At the PBE+D3(BJ) level, a free-standing 2D crystal of YCI in C2/m, no. 12 (2 monolayers) shows an energy of cleavage of 0.29 J m⁻².
According to rev-vdW-DF2, a (100)-oriented FeB-type HfSi surface in Pnma, no. 62 (3.4 Å thick film) has a DOS within ~0.2 eV of E_F of 0.873 states/eV per atom.
According to r²SCAN, a neutral O interstitial in CsIO3 in R3m (35-atom cell) has a largest displacement magnitude among host-lattice atoms of 0.442 angstrom.
At the GGA-PBE level, a neutral O vacancy (site 2 of 2) in LaSi2NbO8 in I-4m2 (36-atom cell) shows an average outward displacement of the defect's nearest neighbors of -0.093 angstrom and a largest displacement magnitude among host-lattice atoms of 0.210 angstrom.
At the GGA-PBE level, a (010)-oriented slab of TiSnO4 (~10 Å thick ({110} of the parent tetragonal lattice)) shows a computed lowest direct band-gap energy E_dir of 1.496 eV.
At the rVV10 level, the (0001) surface of NbMo2 in P-3m1 (14.0 Å film) (remark: doubtful: it includes the strain energy of another functional's geometry) shows a surface formation energy of 3.38 J m⁻².
According to GGA-PBEsol, Ti2TaAl5 in P4/mmm has a DOS within ~0.4 eV of E_F of 0.518 states/eV per atom.
According to LAK, rock-salt ScN in Fm-3m, no. 225 has a mean atomic volume of 11.7 Å3/atom. In experiments on it, the volume is 11.46 Å³/atom (diffraction).
According to GGA-PBEsol, anatase-type ZrO2 has a computed electronic band gap of 3.98 eV. Experiment gives ZrO2 (phase not stated) a band gap of 5.6 eV (nominal reported gap).
At the LDA level, a neutral Re vacancy in Ti4NbReIr2 in R-3m (32-atom cell) shows an average outward displacement of the defect's nearest neighbors of -0.045 angstrom and a largest displacement magnitude among host-lattice atoms of 0.064 angstrom.
According to r2SCAN+rVV10, neutral interstitial lithium in C in R-3m, no. 166 (36-atom supercell, elemental reference states) (remark: doubtful: it includes the strain energy of another functional's geometry) has an energy of formation of -0.78 eV.
At the HSE level, the (100) surface of CuIn2PS2 in I-4m2 (4.0 Å film) shows a computed lowest direct band-gap energy E_dir of 1.889 eV.
According to PW91, Ba6SiGeI4 in Fdd2 has a hole effective mass m_h* harmonically averaged over directions of 2.511 mₑ.
At the HSE level, a nitrogen substitutional on sulfur (next to 6 Ge) in a sheet of Sc2Ge2S5 (20% N doping) (remark: doubtful) shows a net magnetic moment of the simulation cell (spin only) of 0.500 μ_B and a maximum site-projected spin moment of 0.138 μ_B.
According to PET-MAD-S 1.6 (machine-learned potential), InGa2As3 in I-4m2, no. 119 has a bulk modulus K of 60 GPa.
According to GGA-PBE, MoCoNiSi6 in I4mm, no. 107 has a mean atomic volume of 14.0 Å3/atom.
At the RPBE level, a free-standing 2D crystal of Hf2SnS6 shows an EA of 5.28 eV.
At the r²SCAN level, a (001)-oriented beta-tin Si surface in I41/amd, no. 141 (12.4 Å thick film) shows a workfunction of 4.65 eV. In the lab, Si (Fd-3m) shows a work function of 4.8 eV (single crystal, (001) face, clean 2x1 reconstructed surface, doping below 1e18 cm-3, photoemission yield spectroscopy).
At the GGA-PBEsol level, Ti2ZnSi in Pmmm, no. 47 shows a mean atomic volume of 14.4 Å3/atom.
At the LDA level, neutral interstitial lithium in ScGaO3 in R3c, no. 161 (40-atom supercell, elemental reference states) (remark: doubtful: it includes the strain energy of another functional's geometry) shows an energy of formation of 0.86 eV.
According to HSEsol, a free-standing 2D crystal of ZrSeS has a computed electronic band gap of 1.28 eV.
According to GGA-PBEsol, an antimony substitutional on germanium in GeFe2O4 in I41/amd, no. 141 (1-in-4 replacement) has a DOS within ~0.4 eV of E_F of 0.503 states/eV per atom, a spin polarization P close to the Fermi level of -84.35 %, a net magnetic moment of the simulation cell (spin only) of 31.97 μ_B and a maximum site-projected spin moment of 3.564 μ_B.
According to PET-OMAD-S (machine-learned potential), Cd2Sn2AsP3 in C2, no. 5 has a mean atomic volume of 25.7 Å3/atom.
According to LDA, neutral interstitial oxygen in YHg in Pm-3m, no. 221 (32-atom cell, Y-rich growth conditions) (remark: doubtful: it includes the strain energy of another functional's geometry) has an energy of formation of -4.41 eV.
At the r²SCAN level, a (100)-oriented Ti2GeSi3 surface in C2, no. 5 (4.2 Å thick film) shows a workfunction of 4.29 eV.
At the r²SCAN level, the (110) surface of RuAl2 in I4/mmm (4.5 Å film) shows a mean nearest-neighbor separation of 2.560 angstrom, a distance between the top and bottom atomic planes of the slab of 2.253 angstrom and a minimum atomic pair distance r_min of 2.560 angstrom.
According to GGA-PBEsol, the (0001) surface of TiW4 in R-3m (13.8 Å film) has a workfunction of 4.17 eV.
At the SevenNet-l3i5 (machine-learned potential) level, Sr3As4 in Fdd2 shows a mean atomic volume of 29.3 Å3/atom. As measured, it has a volume of 28.30 Å³/atom (diffraction).
According to GGA-PBEsol, Bi substituting for Se in defect chalcopyrite HgGa2Se4 in I-4 (5% Bi) (remark: doubtful: the moment doesn't fit the electron count, so bands are partly filled on this k-mesh) has a net magnetic moment of the simulation cell (spin only) of 0.879 μ_B and a maximum site-projected spin moment of 0.133 μ_B.
According to GGA-PBEsol, a (11-20)-oriented InGaAsSb surface in P3m1, no. 156 (6.6 Å thick film) has an E_vac − E_VBM of 4.99 eV.
According to PBE+D3(BJ), a gallium substitutional on molybdenum in TaMoS4 in P-6m2, no. 187 (1-in-4 replacement) has a unit-cell parameter a of 3.271 angstrom, a c-axis lattice parameter of 11.94 angstrom, an average bond length at the dopant site (6 nearest neighbors) of 2.474 angstrom and a per-atom volume change ΔV/V_0 of 2.206 %.
At the WC level, a (0001)-oriented CoCu2 surface in P-3m1, no. 164 (6.3 Å thick film) shows a computed electronic band gap of 0.00 eV.